Simulation summary

With HSE06, we obtain for MnCoNiMg in F-43m, #216 (remark: doubtful) a formation energy of -0.1 eV/atom.
With r2SCAN, we obtain for CdVPd2 in P4/mmm a density ρ of 10.16 g/cm³, an average nearest-neighbor distance of 2.705 Å, an a-axis lattice constant of 2.813 Å, a unit-cell edge length c of 7.765 Å and a mean Cd-site bond distance (CN = 12) of 2.867 Å.
Experimentally, RuSb2 (Pnnm) has a smallest direct gap of 0.79 eV (orthorhombic marcasite-type, single crystal, along c, infrared reflectivity). With HSE06, we obtain for marcasite-type ruthenium diantimonide in Pnnm, #58 a computed minimum vertical band gap of 0.942 eV.
Calculations on phosphorus(III) chloride (PCl3) in P63, #173 with LDA (remark: without LO-TO splitting) yield an ω_max(Γ) of 492 cm-1.
Calculations on Rb2PoBr6 in I4/m with HSE06 yield a formation energy of -1.2 eV/atom.
With N12, we obtain for Lu2TaNbO8 in I-4, #82 an average electronic part of the relative permittivity of 4.603, a directionally averaged long-wavelength refractive index of 2.145 and a refractive index difference n_e − n_o of -0.068.
With PBEsol+DMFT, we obtain for Pt4Pd6LiAu in I4/mmm, #139 a largest screened d-shell local moment in the paramagnetic phase of 0.109 μB, a max. d-shell μ_inst of 0.784 μB and a quasiparticle mass enhancement of 1.072.
With rev-vdW-DF2, we obtain for Pb7Si3C4 in R3m, #160 a formation energy of 0.8 eV/atom.